Calculated properties

| crystal | symmetry | case | lab value | method | remark | result |
|---|---|---|---|---|---|---|
| Cs2SnCl2I2 | I4/mmm | +0.8% biaxial strain in the (100) plane | - | PBEsol | without LO-TO splitting | highest optical phonon frequency at Γ 112 cm⁻¹ |
| Mn$_2$CoGe | F$\bar{4}$3m, #216 | biaxial ε$_∥$ = -3%, (001) plane | - | LDA | - | average DOS within approximately ±0.2 eV of the Fermi level 0.932 states/eV per atom; ⟨v$_F$⟩ 1.347 10⁵ m/s; spin polarization around the Fermi energy 49.30 %; largest local spin magnetic moment μ$_{spin}$ 2.296 μ_B; strain energy 10.21 meV atom⁻¹; ⟨σ$_∥$⟩ (tension positive) -4.630 GPa |
| ordered Mg$_{0.5}$Zn$_{0.5}$PbAs$_2$ | I$\bar{4}$, #82 | - | - | PBEsol | - | elastic constant C$_{44}$ 28.38 GPa; Poisson's ratio ν$_H$ in the Hill approximation 0.317; longitudinal wave velocity of the polycrystalline aggregate 3.583 km/s; S-wave velocity of the polycrystalline material 1.854 km/s; Debye characteristic temperature from elastic data 204.4 K |
| W$_2$NbC$_2$Si | Amm2, #38 | - | - | HSE06 | - | calculated energy band gap 0.00 eV |
| Heusler TaNi$_2$Ga | - | in the HfNi$_2$Ga lattice | - | PBEsol | - | lowest zone-center optical phonon frequency (negative if imaginary) 122.6 cm⁻¹ |
| FeAu | P4/nmm, #129 | - | FeAu (P4/mmm): ordered moment = 2.5 μB (film, for Fe) | PBEsol | - | average DOS within approximately ±0.2 eV of the Fermi level 0.712 states/eV per atom; ⟨v$_F$⟩ 4.131 10⁵ m/s; spin polarization around the Fermi energy -53.20 %; largest local spin magnetic moment μ$_{spin}$ 2.667 μ_B |
| AuScS$_2$ | R$\bar{3}$m, #166 | - | - | PET-OMAD-S (machine-learned potential) | without LO-TO splitting | highest optical phonon frequency at Γ 417 cm⁻¹ |
| Nb$_5$Ag | Cmmm, #65 | uniaxial [100] strain of +3%, laterally clamped | - | MACE-MPA-0 (machine-learned potential) | - | lowest zone-center optical phonon frequency (negative if imaginary) 70.56 cm⁻¹ |
| KNaMgTe$_2$ | I$\bar{4}$m2, #119 | - | - | LDA | - | calculated energy band gap 1.66 eV |
| TiPtS$_3$Te | P3m1, #156 | - | - | r2SCAN+D3(BJ) | without LO-TO splitting | highest optical phonon frequency at Γ 343 cm⁻¹ |
| MoPd | Pmma | - | - | HSE06 | - | average DOS within approximately ±0.2 eV of the Fermi level 0.545 states/eV per atom; ⟨v$_F$⟩ 4.925 10⁵ m/s |
| Ag2CoSiO4 | I-42m | - | - | r2SCAN | without LO-TO splitting | highest optical phonon frequency at Γ 865 cm⁻¹ |
| Ba$_2$C | P4/nmm, #129 | - | - | PBEsol | - | theoretical density 3.530 g cm⁻³; lattice parameter along the a axis 5.134 angstrom; length of lattice vector c 10.23 angstrom; mean distance between the carbon site and the 5 closest atoms 2.727 angstrom |
| Pt$_5$Cd | C2/m, #12 | - | - | PBEsol | - | average volume per atom 15.5 A^3/atom |
| ordered In$_{0.5}$Ga$_{2.5}$BSb$_4$ | R3m, #160 | -1% axial strain in the [11$\bar{2}$0] direction | - | PBEsol | - | average volume per atom 26.3 A^3/atom |
| Si5Ge3Sn2 | R3m | at 2 GPa | - | HSE06 | doubtful | calculated energy band gap 0.28 eV |
| Si5C | I-4m2 | +0.75% biaxial strain in the (001) plane | - | GFN1-xTB (tight binding) | - | average volume per atom 18.0 A^3/atom |
| Sc$_4$IrAg$_3$ | P4/mmm, #123 | - | - | PBEsol | - | average volume per atom 18.5 A^3/atom |
| ordered Si$_{0.5}$Ge$_{0.375}$Sn$_{0.125}$ | Cm, #8 | (001)-plane biaxial strain: -3%, cell clamped out of plane | - | PBEsol | without LO-TO splitting | highest optical phonon frequency at Γ 517 cm⁻¹ |
| WMoRh2 | P4/mmm | - | - | LDA | - | average DOS within approximately ±0.2 eV of the Fermi level 0.469 states/eV per atom; ⟨v$_F$⟩ 7.322 10⁵ m/s |
| La5YAu4Zn2 | I4mm | - | - | HSE06 | - | formation energy -0.65 eV/atom |
| V | Fddd, #70 | - | V (Im-3m): volume = 13.88 Å³/atom (diffraction) | r2SCAN | - | average volume per atom 13.5 A^3/atom |
| 2H-SiC | P63mc | +2.4% uniaxial strain along [1-100], other dimensions held | - | GFN1-xTB (tight binding) | - | strain energy 7.813 meV atom⁻¹; uniaxial normal stress (compression negative) 9.081 GPa |
| Sr4AsBiO | I4mm | on the lattice of Sr4PBiO | - | LDA | - | calculated energy band gap 1.04 eV |